Calculated properties

ZrWMo4N6 in P3m1, [1-100] axis strained uniaxially by -2.4% by PET-MAD-S 1.6 (machine-learned potential) => strain energy 6.688 meV per atom, uniaxial stress (+ tensile, − compressive) -8.765 GPa
Hf2ZrVO8 in C2/m by GGA-PBEsol (remark: doubtful) => density of electronic states g(E) within roughly 0.4 eV on either side of the Fermi level 0.211 states/eV per atom, spin polarization around the Fermi energy 99.90 %
Hf in Fm-3m by r²SCAN => atomic volume 22.3 Å3/atom [experiment: Hf (P63/mmc): volume 22.38 Å³/atom (diffraction)]
marcasite-type RuAs2 in Pnnm, at 4 gigapascals by GGA-PBE => computed band gap 0.48 eV [experiment: RuAs2 (Pnnm) at ambient pressure: band gap 0.69 eV (powder, temperature-dependent resistivity)]
Ba2TiSnO6 in P4/mmm, +2% isotropic strain within the (110) plane by PBE0 => computed smallest valence-to-conduction band gap at the same k-point 4.848 eV
La2Ag3Au3Al4 in Amm2 by MACE-MPA-0 (machine-learned potential) => lowest optical-branch frequency at the BZ center (negative for an imaginary mode) 26.81 cm⁻¹
SnWSe4 in P2/m by DFT-LDA => density of electronic states g(E) within roughly 0.2 eV on either side of the Fermi level 0.401 states/eV per atom
SiO2 in Cc by CHGNet 0.3.0 (machine-learned potential) => atomic volume 15.9 Å3/atom [experiment: volume 14.74 Å³/atom (diffraction)]
In3As2Sb in I-4m2 by r²SCAN => formation enthalpy -0.32 eV/atom
In3NAs2 in Imm2, +3% biaxial strain parallel to (001), zero out-of-plane strain by PET-OMAD-S+D3(BJ) (machine-learned potential) => strain energy 19.42 meV per atom, mean in-plane normal stress in the tension-positive convention 4.280 GPa
ordered Sn0.5Si0.5O2 in Cc, ε = -1.5% along [100], all other strain components zero by HSE06@PBE => computed band gap 4.55 eV
ordered Cd0.25Mg0.5Zn0.25O in Amm2, +2.4% isotropic strain within the (001) plane by HSE06@PBE => computed smallest valence-to-conduction band gap at the same k-point 3.018 eV
Ta3Ge4Si2 in C222, [001] axis strained uniaxially by -1% by r²SCAN => atomic volume 15.4 Å3/atom
B1 ZrN by PW91 => density of electronic states g(E) within roughly 0.2 eV on either side of the Fermi level 0.339 states/eV per atom, avg. Fermi velocity vF 10.10 10⁵ m/s, modulus of rigidity (Hill average) 153.0 GPa, Young's modulus E in the Hill approximation 381.6 GPa, C11 534.6 GPa, C12 110.4 GPa [experiment: shear modulus 160 GPa, Young's modulus 510 GPa (fcc), C11 471 GPa (rock salt), C12 88 GPa (295 K, neutron scattering)]
TaNbN2 in P-3m1 by SevenNet-0 (machine-learned potential) => formation enthalpy -0.94 eV/atom
Pb2MgSn2Te5 in P4mm by r²SCAN => formation enthalpy -0.24 eV/atom